Simulation summary

We ran r2SCAN on CaU4O13 [P-1] and found that its volume is 15.6 A^3/atom.

We ran r2SCAN on ThO(CN2) [C2/m] and found that its volume is 15.0 A^3/atom.

We ran r2SCAN on YbSb2O4Cl [P21/c] and found that its volume is 16.2 A^3/atom.

When CsTcH8 [Cc] is calculated with r2SCAN, the volume is 11.4 A^3/atom.

When Fe5CoP3 [Amm2] is calculated with r2SCAN, the volume is 10.9 A^3/atom.

When MgCo2 [Fd-3m] is calculated with PBE, the volume is 13.4 A^3/atom.

When zinc aluminum telluride [I-42m] is calculated with r2SCAN+rVV10, the volume is 31.0 A^3/atom.

When Dy3Si2O6Cl5 [C2/m] is calculated with r2SCAN+rVV10, the volume is 19.0 A^3/atom.

We ran r2SCAN+rVV10 on CaFeO2(OH) [P-3m1] and found that its volume is 11.4 A^3/atom.

When Fe3Co3Si2 [Pn-3m] is calculated with r2SCAN, the volume is 10.8 A^3/atom.

We ran r2SCAN on TlGaO2 [P212121] and found that its volume is 15.9 A^3/atom.

We ran r2SCAN on Mg4Mn5(AsO4)6 [P21/c] and found that its volume is 12.5 A^3/atom.

We ran PBE on Na3InO3 [C2/m] and found that its volume is 16.1 A^3/atom.

We ran r2SCAN on Na3VOS3 [Cmc21] and found that its volume is 21.0 A^3/atom. When Na3VOS3 (Cmc21) is measured, the volume is 21.18 Å³/atom (diffraction).

When Pb2YF7 [I4] is calculated with r2SCANh, the volume is 14.4 A^3/atom.

When CaBeC [P63/mmc] is calculated with r2SCAN, the volume is 12.3 A^3/atom.

When KH2AsO4 [Cc] is calculated with r2SCAN+rVV10, the volume is 12.7 A^3/atom.

When K2PtO3 [C2/m] (spin-unpolarized) is calculated with r2SCAN+rVV10, the volume is 13.9 A^3/atom.

We ran r2SCAN+D3 on bismuth tetroxide [C2/c] and found that its volume is 14.0 A^3/atom. As measured, BiO2 (C2/c) has a volume of 13.98 Å³/atom (diffraction).

We ran r2SCAN on Ti2Tl2C [P63/mmc] and found that its volume is 17.6 A^3/atom.

We ran r2SCAN on Sc2MnFeNi8 [P-4m2] and found that its volume is 12.5 A^3/atom.

When CaNi3P6 [P2/m] is calculated with r2SCAN, the volume is 15.6 A^3/atom.

We ran r2SCAN+rVV10 on RbLuCl4 [Pbcn] and found that its volume is 33.8 A^3/atom.

When manganese dioxide [C2/m] is calculated with r2SCAN+U, the volume is 13.4 A^3/atom. In experiments on MnO2 (P42/mnm), the volume is 9.25 Å³/atom (diffraction).

When RbTl4Br5 [P3m1] is calculated with r2SCAN, the volume is 40.5 A^3/atom.

We ran r2SCAN+rVV10 on rubidium carbonate [Pnma] and found that its volume is 17.2 A^3/atom. As measured, it has a volume of 19.13 Å³/atom (diffraction).

We ran r2SCAN on Mn6Ni16As7 [Fm-3m] and found that its volume is 12.3 A^3/atom. As measured, it has a volume of 12.77 Å³/atom (diffraction).

We ran r2SCAN+U on alpha-manganese(II) sulfate and found that its volume is 11.6 A^3/atom. Experiment gives it a volume of 12.09 Å³/atom (diffraction).

We ran r2SCAN+U on Rb2GeO3 [Cmc21] and found that its volume is 20.1 A^3/atom. Experiment gives Rb2GeO3 (P21/c) a volume of 19.72 Å³/atom (diffraction).

When CaIr3Sn4 [P4/mmm] (spin-unpolarized) is calculated with r2SCAN, the volume is 21.6 A^3/atom.

When CuBS2 [P-4m2] is calculated with PBE, the volume is 14.3 A^3/atom.

When wurtzite gallium(III) arsenide [P63mc] is calculated with r2SCAN, the volume is 22.8 A^3/atom. Experiment gives GaAs (F-43m) a volume of 22.59 Å³/atom (diffraction).